Computed values

1. Cs3Ti2O2Br7 in Cmcm: r²SCAN atomic volume 33.5 Å^3/atom
2. nickeline (NiAs): r²SCAN atomic volume 14.1 Å^3/atom; vs experiment: volume 14.07 Å³/atom (diffraction)
3. LiHf₂Ge₂ in P4/mbm: PBEsol atomic volume 17.3 Å^3/atom
4. Ni2Be2P in P3m1: r²SCAN atomic volume 10.2 Å^3/atom
5. CuO in Pnma: r²SCAN+U atomic volume 10.1 Å^3/atom; vs experiment: CuO (C2/c): volume 10.11 Å³/atom (diffraction)
6. Ca₃Bi₂Te₆ in P2/m: r²SCAN+rVV10 atomic volume 34.5 Å^3/atom
7. Si₈BC₈P in P3m1: r²SCAN+rVV10 atomic volume 10.4 Å^3/atom
8. BaMgTe2O7 in Ama2: r²SCAN+rVV10 atomic volume 13.9 Å^3/atom; vs experiment: volume 14.04 Å³/atom (296 K, diffraction)
9. Bi₈Te in Pnma: r²SCAN+rVV10 atomic volume 35.0 Å^3/atom
10. Rb₂TaNbO₆ in I4mm: r²SCAN atomic volume 13.6 Å^3/atom
11. Ti₄C₃S in P6₃/mmc: r²SCAN atomic volume 11.3 Å^3/atom
12. La₃Y₅Pd₄ in P4/mmm: r²SCAN atomic volume 26.1 Å^3/atom
13. YAl₃Ge₃ in R3̄: r²SCAN atomic volume 21.9 Å^3/atom
14. ilmenite-type ZnSnO3 in R-3: r²SCAN atomic volume 11.4 Å^3/atom
15. KLi₂Ba₃Cu₂Po₂Te₆ in Cmm2: r²SCAN atomic volume 30.9 Å^3/atom
16. Ni7Pd in Fm-3m: r²SCAN atomic volume 11.2 Å^3/atom